## SrPd2In [P63/mmc]
PBEsol results
volume: 23.1 Å³/atom

## Lu2CCl2 [R-3m], at 3 GPa
r2SCAN+D3(BJ) results
remark: doubtful
mean electron mass: 0.49 m_e

## plutonium monoantimonide [Fm-3m, No. 225]
LDA results
volume: 28.2 Å³/atom
experiment: volume 30.39 Å³/atom (diffraction)

## YSc2Se [R3m, No. 160]
PET-MAD-S 1.6 (machine-learned potential) results
lowest optical phonon at the zone centre (negative if imaginary): 83.16 cm⁻¹

## Ir5Ca [P6/mmm, No. 191], cell parameters taken from CaCo5
LDA results
density of states within about 0.2 eV of the Fermi level: 0.994 states/eV per atom

## Zr3S5Se [R3]
rMS-RPBEl results
calculated smallest direct gap: 1.531 eV

## PtIrGe2Si2 [R-3m, No. 166]
optB88-vdW results
density of states within about 0.2 eV of the Fermi level: 0.217 states/eV per atom

## Na2CsP [R3m, No. 160]
HSE12s results
calculated band gap: 0.56 eV

## CuLiS [Cmcm, No. 63]
r2SCAN results
density: 3.874 g/cm³
mean distance to the nearest neighbour: 2.417 Å
lattice constant a: 3.851 Å
lattice constant b: 6.669 Å
lattice constant c: 6.845 Å
mean distance from the Li site to its 2 nearest neighbours: 2.805 Å

## PbZn2Se4 [I-4, No. 82], cell parameters taken from Zn2SnSe4
GW (G0W0@HSE06) results
calculated band gap: 1.09 eV

## BiLa2Te [Cmme, No. 67]
PET-MAD-S 1.6 (machine-learned potential) results
volume: 35.5 Å³/atom

## hexagonal cadmium telluride
HSE06 results
volume: 35.3 Å³/atom
experiment: CdTe (F-43m): volume 34.01 Å³/atom (diffraction)